First-principles data

According to r2SCAN, Ga replacing Si (Ga_Si) (site 6 of 7) in ordered Si0.5Ge0.5 (space group P1, triclinic) (1 of 14 replaced) has a theoretical largest energy gap near the Fermi level of 0.538 eV and a theoretical E_LUMO − E_HOMO of 0.000 eV. As measured, Si0.5Ge0.5 (alloy, amorphous) has an optical gap of 1.43 eV (film, hydrogenated a-Si,Ge:H, about 50 at.% Ge, magnetron sputtered, Tauc plot). At the r2SCAN+rVV10 level, SiO2 (space group I-42d, tetragonal) shows a theoretical largest energy gap near the Fermi level of 6.564 eV and a theoretical E_LUMO − E_HOMO of 6.564 eV. Experiment gives SiO2 (P3121) a band gap of 8.6 eV (XPS valence edge plus core-level electron energy loss onset). According to sX-LDA, a neutral Se vacancy in Hg4SSe2Te (space group I-42m) (32-atom cell) has a theoretical largest energy gap near the Fermi level of 0.917 eV and a theoretical E_LUMO − E_HOMO of 0.917 eV. According to r2SCAN, Mg2Cd4Zn2PTe7 (space group Cm, monoclinic) (two dopants in close proximity) has a theoretical largest energy gap near the Fermi level of 1.534 eV and a theoretical E_LUMO − E_HOMO of 0.000 eV. According to HSE06, Sr replacing Ba (Sr_Ba) (site 2 of 2) in Ba2MnO3 (space group C2/c, monoclinic) (1 of 8 replaced) (remark: not the ground state) has a theoretical largest energy gap near the Fermi level of 2.671 eV, a theoretical E_LUMO − E_HOMO of 2.671 eV, a net μ_spin per cell of 20 Bohr magnetons and a maximum atom-resolved spin moment of 4.138 Bohr magnetons. At the LDA level, Cs replacing Ba (Cs_Ba) in orthorhombic BaTiO3 (1 of 8 replaced) shows a theoretical largest energy gap near the Fermi level of 2.339 eV and a theoretical E_LUMO − E_HOMO of 0.000 eV. Experiment gives undoped BaTiO3 (tetragonal, P4mm) a band gap of 3.3 eV. According to B3LYP, a neutral Mo vacancy (site 2 of 2) in MoNCl3 (space group P-1) (40-atom cell) has a theoretical largest energy gap near the Fermi level of 2.059 eV and a theoretical E_LUMO − E_HOMO of 2.059 eV. According to PBEsol, Ca replacing Sn (Ca_Sn) in cubic BaSnO3 (space group Pm-3m, cubic) (1 of 8 replaced) (remark: doubtful: the moment doesn't fit the electron count, so bands are partly filled on this k-mesh) has a theoretical largest energy gap near the Fermi level of 1.980 eV and a theoretical E_LUMO − E_HOMO of 0.000 eV. As measured, undoped BaSnO3 (Pm-3m) has a band gap of 3.0 eV. At the HSE06 level, Y replacing Ba (Y_Ba) in BaLaF5 (space group C2/c, monoclinic) (1 of 6 replaced) shows a theoretical largest energy gap near the Fermi level of 8.411 eV, a theoretical E_LUMO − E_HOMO of 0.300 eV, a net μ_spin per cell of 1 Bohr magnetons and a maximum atom-resolved spin moment of 0.092 Bohr magnetons. According to TASK, a neutral missing Sn atom (v_Sn) (site 5 of 5) in Mg3Sn5O8 (space group Pm, monoclinic) (32-atom supercell) has a theoretical largest energy gap near the Fermi level of 1.202 eV and a theoretical E_LUMO − E_HOMO of 0.415 eV. At the LDA level, a two-dimensional structure of Mg2MnCl6 shows a theoretical largest energy gap near the Fermi level of 1.612 eV and a theoretical E_LUMO − E_HOMO of 1.612 eV. At the M05 level, S replacing O (S_O) (3-fold site) in Sr2InTaO6 (space group C2/m, monoclinic) (1 of 24 replaced) shows a theoretical largest energy gap near the Fermi level of 5.722 eV and a theoretical E_LUMO − E_HOMO of 5.722 eV. In the lab, undoped Sr2InTaO6 (P21/c) shows a band gap of 3.84 eV (powder, diffuse reflectance). At the HSE06 level, Cd replacing Cu (Cd_Cu) in CuInHfSe4 (space group Imma, orthorhombic) (1 of 4 replaced) shows a theoretical largest energy gap near the Fermi level of 0.803 eV and a theoretical E_LUMO − E_HOMO of 0.000 eV. According to PBEsol+SOC, SrI2 (space group R-3m, rhombohedral) has a theoretical largest energy gap near the Fermi level of 3.450 eV and a theoretical E_LUMO − E_HOMO of 3.450 eV. According to DD-RSH-CAM, neutral antisite B on the N sublattice (B_N) in NaSr4B3N6 (space group Im-3m, cubic) (28-atom supercell) has a theoretical largest energy gap near the Fermi level of 2.793 eV, a theoretical E_LUMO − E_HOMO of 2.793 eV, a net μ_spin per cell of 2 Bohr magnetons and a maximum atom-resolved spin moment of 0.322 Bohr magnetons. According to HSE06, vysotskite (PdS) has a theoretical largest energy gap near the Fermi level of 0.878 eV and a theoretical E_LUMO − E_HOMO of 0.878 eV. In experiments on PdS (P42/m), the band gap is 1.6 eV. At the HSE06 level, a neutral missing H atom (v_H) (site 2 of 2) in Na5H4F (space group R-3m, rhombohedral) (40-atom supercell) shows a theoretical largest energy gap near the Fermi level of 2.696 eV, a theoretical E_LUMO − E_HOMO of 1.269 eV, a net μ_spin per cell of 1 Bohr magnetons and a maximum atom-resolved spin moment of 0.017 Bohr magnetons. According to LDA, GaAl4B3P8 (space group Cm, monoclinic) has a theoretical largest energy gap near the Fermi level of 0.683 eV and a theoretical E_LUMO − E_HOMO of 0.683 eV. According to HSE06+D3(BJ), Sn replacing Sb (Sn_Sb) (site 2 of 3) in BiSb3Se4Te2 (space group P1, triclinic) (1 of 9 replaced) has a theoretical largest energy gap near the Fermi level of 0.460 eV and a theoretical E_LUMO − E_HOMO of 0.000 eV. According to evGW0@r2SCAN, Br replacing Cl (Br_Cl) in RbRuCl6 (space group R-3m, rhombohedral) (1 of 24 replaced) has a theoretical largest energy gap near the Fermi level of 2.934 eV and a theoretical E_LUMO − E_HOMO of 2.934 eV. According to HSE06, Y substituting for Mg in MgVO2 (space group C2/m) (1 in 8) (remark: doubtful: the moment doesn't fit the electron count, so bands are partly filled on this k-mesh) has a theoretical largest energy gap near the Fermi level of 1.010 eV, a theoretical E_LUMO − E_HOMO of 0.000 eV, a net μ_spin per cell of 0.750 Bohr magnetons and a maximum atom-resolved spin moment of 2.584 Bohr magnetons. According to HSE06, As replacing N (As_N) (site 2 of 5) in ordered Sc0.375Ga0.375Al0.25N (space group C2/m, monoclinic) (1 of 24 replaced) has a theoretical largest energy gap near the Fermi level of 2.553 eV and a theoretical E_LUMO − E_HOMO of 2.553 eV. According to HSE06, neutral antisite P on the As sublattice (P_As) in GaAl5P5As (space group P3m1, trigonal) (48-atom supercell) has a theoretical largest energy gap near the Fermi level of 2.066 eV and a theoretical E_LUMO − E_HOMO of 2.066 eV. At the HSE06+D3(BJ) level, ordered Hf0.75Ti0.25S1.25Se0.75 (space group Cm, monoclinic) shows a theoretical largest energy gap near the Fermi level of 1.079 eV and a theoretical E_LUMO − E_HOMO of 1.079 eV.